Computed values

When substitutional B on the C site (B_C) in Fe3C (#62) (x_B = 12.5%) is calculated with PBEsol, the lattice constant a is 4.970 Å, the lattice constant b is 6.652 Å, the lattice constant c is 4.374 Å, the mean distance from the doped site to its 6 nearest neighbours is 2.012 Å and the change in volume per atom is 0.389 %.
We ran AM05 on WMoSi4 (#12) (remark: doubtful: it includes the strain energy of another functional's geometry) and found that its energy of formation is -0.58 eV/atom.
When a free-standing 2D crystal of Al4TaNb3Te16 is calculated with PBEsol, the energy of formation is -0.25 eV/atom.
We ran PET-MAD-S 1.6 (machine-learned potential) on TiW5 (#65) and found that its volume is 16.0 Å³/atom.
We ran r2SCAN on the (110) surface of ZrTiO4 (C2/m) (3.7 Å film) and found that its surface energy is 0.74 J/m2.
We ran HSE06@PBE on InGaAlAs3 (#1) and found that its calculated widest gap near the Fermi level is 1.085 eV and its calculated gap between filled and empty levels is 1.085 eV.
We ran PBEsol on substitutional Zn on the Na site (Zn_Na) in TlNaF2 (#166) (1/7 substitution) and found that its lattice constant a is 3.390 Å, its lattice constant c is 19.20 Å, its mean distance from the doped site to its 6 nearest neighbours is 2.058 Å and its change in volume per atom is -1.935 %.
When the (0001) hcp Au surface (#194) (thickness t = 17.1 Å) is calculated with EAM (force field), the surface energy is 0.78 J/m2. Experiment gives Au (Fm-3m) a mean surface energy of 1.4 J/m² (solid-vapor).
We ran PBEsol on AuGe2 (#225) and found that its lattice constant a is 6.209 Å, its density is 9.498 g/cm³, its mean distance to the nearest neighbour is 2.688 Å and its shortest distance between two atoms is 2.688 Å.
When AgGaSeTe (#156) is calculated with LDA (remark: doubtful: it includes the strain energy of another functional's geometry), the energy of formation is -0.13 eV/atom.
We ran HSE06 on BaSrHf2O6 (P4/mmm) and found that its calculated band gap is 5.20 eV.
We ran GLLB-SC on Cd4S2TeSe (Pm) and found that its mean electron mass is 0.12 m_e.
We ran HSEsol on a neutral O interstitial (O_i) in Hf2ZrTiO8 (#121) (24-site supercell) and found that its calculated widest gap near the Fermi level is 4.718 eV and its calculated gap between filled and empty levels is 4.718 eV.
We ran PBEsol on a neutral Sn vacancy (V_Sn) in a sheet of SnSe2 (36-site supercell) and found that its electron affinity is 5.12 eV.
We ran LDA on a neutral Se vacancy (V_Se) in a sheet of CdSbSe3 (30-site supercell) (remark: doubtful) and found that its ionization energy is 5.64 eV.
When the (11-20) Pb2SSe surface (#166) (thickness t = 8.6 Å) is calculated with HSE06, the calculated band gap is 1.89 eV. In experiments on bulk PbS0.5Se0.5 (alloy, Fm-3m), the band gap is 0.33 eV (300 K).